* Ge1 Pb1 V2 (Pmmm, #47): PET-OMat-S (machine-learned potential) incompressibility 111 GPa
* Ba1 Ca1 O6 Ti2 (P4/mmm, #123), (001)-plane biaxial strain: +1%: rigid-ion Morse (force field) E_strained − E_unstrained 1.924 meV/atom, average of the two in-plane principal stresses (tension taken as positive) 2.467 GPa
* Sn2GeMgO4, sheet, +1.6% uniaxial strain along a shortest lattice vector: HSE06@PBE (remark: doubtful) electron affinity χ 2.0 eV
* rutile SnO₂, (110)-plane biaxial strain: -2%: SevenNet-0 (machine-learned potential) cell volume per atom 12 Å^3/atom; vs observed: unstrained SnO2 (P42/mnm): volume = 11.91 Å³/atom (diffraction)